BiScTe$_3$ [R3m, rhombohedral], 2D sheet, 1-layer slab
functional: r²SCAN+D3(BJ)
remark: doubtful
conduction band minimum below the vacuum level: 4.69 eV

Ba4CaTe5 [R-3m], (11-20) surface, 7.2 Å film
functional: MS0
conduction band minimum below the vacuum level: 2.42 eV

SrIn$_2$I$_4$(001) surface [C2/m, monoclinic], thickness t = 16.4 Å
functional: r²SCAN+D4
conduction band minimum below the vacuum level: 2.71 eV

KAuCdS$_2$(010) surface [P2/c, monoclinic], thickness t = 5.3 Å
functional: HSE06
conduction band minimum below the vacuum level: 2.40 eV

Sc$_2$PBi(11$\bar{2}$0) surface [R$\bar{3}$m, rhombohedral], thickness t = 3.8 Å
functional: r2SCAN
conduction band minimum below the vacuum level: 3.98 eV

CdHg2Zn2Te5 [C2], (100) surface, 5.0 Å film
functional: HSE06
conduction band minimum below the vacuum level: 2.98 eV

radium telluride, thin (110)-oriented layer, ~13 Å thick, outermost Ra replaced by Ba
functional: TASK
conduction band minimum below the vacuum level: 1.33 eV

In$_3$GaP$_2$Sb$_2$(11$\bar{2}$0) surface [R3m, rhombohedral], thickness t = 6.5 Å
functional: PBEsol
conduction band minimum below the vacuum level: 4.61 eV

zircon-type thulium orthovanadate(110) surface, thickness t = 5.0 Å
functional: r2SCAN
conduction band minimum below the vacuum level: 6.22 eV

BaSn$_2$O$_3$(001) surface [Imma, orthorhombic], thickness t = 15.4 Å
functional: HSE06
conduction band minimum below the vacuum level: 3.02 eV

Y$_2$BiSbO$_8$(010) surface [Cmmm, orthorhombic], thickness t = 10.8 Å
functional: HSE06
conduction band minimum below the vacuum level: 6.08 eV

LaInOSe$_2$(100) surface [P4/nmm, tetragonal], thickness t = 6.1 Å
functional: HSE06
conduction band minimum below the vacuum level: 3.02 eV

HfPtSe$_3$Te [Cm, monoclinic], 2D sheet, 1-layer slab
functional: r2SCAN
remark: doubtful
conduction band minimum below the vacuum level: 4.68 eV

ε-indium(II) selenide, 2D sheet, 3 layers thick
functional: LDA
conduction band minimum below the vacuum level: 4.95 eV
experimental value: InSe (layered, R3m): electron affinity = 4.45 eV (few layers)

In$_2$Al$_3$P$_5$(11$\bar{2}$0) surface [R3m, rhombohedral], thickness t = 8.0 Å
functional: optB88-vdW
conduction band minimum below the vacuum level: 4.24 eV

CsSnS$_3$(110) surface [P$\bar{1}$, triclinic], thickness t = 10.8 Å
functional: r2SCAN
conduction band minimum below the vacuum level: 3.18 eV

HfSe3, sheet
functional: LDA
conduction band minimum below the vacuum level: 5.00 eV

Cs$_4$TeHI(100) surface [I4mm, tetragonal], thickness t = 8.5 Å
functional: WC
conduction band minimum below the vacuum level: 1.03 eV

CuIrS$_2$(11$\bar{2}$0) surface [R$\bar{3}$m, rhombohedral], thickness t = 14.3 Å
functional: HSE06
conduction band minimum below the vacuum level: 4.61 eV

CdZnO$_2$(010) surface [Pna2$_1$, orthorhombic], thickness t = 6.9 Å
functional: HLE16
conduction band minimum below the vacuum level: 4.69 eV

WMoVSe6 [Cm], sheet, 1 layer
functional: HSE06+D3(BJ)
conduction band minimum below the vacuum level: 5.01 eV

KScSe$_2$(10$\bar{1}$0) surface [P$\bar{3}$m1, trigonal], thickness t = 13.6 Å
functional: N12-SX
conduction band minimum below the vacuum level: 2.67 eV

K$_2$AgAuS$_2$(100) surface [C2/m, monoclinic], thickness t = 12.1 Å
functional: PBEsol
conduction band minimum below the vacuum level: 2.11 eV

Ca$_2$MgS$_3$(100) surface [Immm, orthorhombic], thickness t = 11.6 Å
functional: HSE06
conduction band minimum below the vacuum level: 2.44 eV